Computed values

With PET-OMat-S (machine-learned potential), we obtain for Ni2In3 in P-3m1, trigonal a V/N of 18 Å^3/atom. Experiment gives it a volume of 17.65 Å³/atom (diffraction). With PBEsol, we obtain for SnGe2SiO8 in C2/m, monoclinic (+0.5% uniaxial strain along [001]) a unit cell dimension a of 8.773 Å, a b of 5.864 Å, a c-axis lattice parameter of 4.506 Å, a density of 6.019 g/cm³, an average distance from each atom to its closest neighbor of 1.846 Å and a shortest O–neighbor distance in the first coordination shell of 1.776 Å. With vdW-DF-cx, we obtain for Mn2P2S3Se3 in R3, rhombohedral (+1% biaxial strain in the (0001) plane) a total magnetic moment per atom of 0.0 μB/atom. Calculations on 14H-SiC (+1.5% biaxial strain in the (10-10) plane) with Vashishta (force field) yield a total energy per atom referenced to zero strain of 6.333 meV/atom and an average in-plane stress (tensile positive) of 6.327 GPa. With CHGNet 0.3.0 (machine-learned potential), we obtain for willemite-II Si3N4 a V/N of 10 Å^3/atom. Experimentally, Si3N4 (P63/m) has a volume of 10.39 Å³/atom (200 K, diffraction). Calculations on V2TiC3 in P-3m1 with PBE yield a DOS near E_F (about ±0.2 eV) of 0.449 states/eV per atom. Calculations on Ag5Pb2O6 in P-31m, trigonal (-1% biaxial strain in the (11-20) plane) with PBE yield a unit cell dimension a of 6.030 Å, a c-axis lattice parameter of 6.437 Å, a density of 8.503 g/cm³, an average distance from each atom to its closest neighbor of 2.174 Å, a shortest Pb–neighbor distance in the first coordination shell of 2.274 Å and a largest Pb–ligand distance in the first coordination shell of 2.284 Å. When unstrained Ag5Pb2O6 (P-31m) is measured, a = 5.941, c = 6.435 Å (diffraction). With WC, we obtain for ordered Sc0.5Ga0.5N in P4/mmm, tetragonal (on the lattice of ScInN2) (remark: doubtful) a DOS near E_F (about ±0.2 eV) of 0.068 states/eV per atom. Calculations on CaPbF4 in R-3m, rhombohedral (-1% biaxial strain in the (0001) plane) with WC yield a calculated E_g^dir of 4.872 eV. With HSE06@PBE, we obtain for LaOI in P4/nmm, tetragonal a calculated energy band gap of 5.1 eV. Measurements on it find a band gap of 4.82 eV (powder, diffuse reflectance). With AM05, we obtain for Na2Mn2PAs in P4mm, tetragonal (spins ferromagnetic) a DOS near E_F (about ±0.4 eV) of 0.606 states/eV per atom, a near-E_F spin polarization of -21.93 % and a maximum site-projected spin moment of 1.520 μB. With PET-OMat-S (machine-learned potential), we obtain for MgCo2Sn2S2 in C2/m, monoclinic (-3% biaxial strain in the (001) plane) a total energy per atom referenced to zero strain of 11.01 meV/atom and an average in-plane stress (tensile positive) of -3.583 GPa.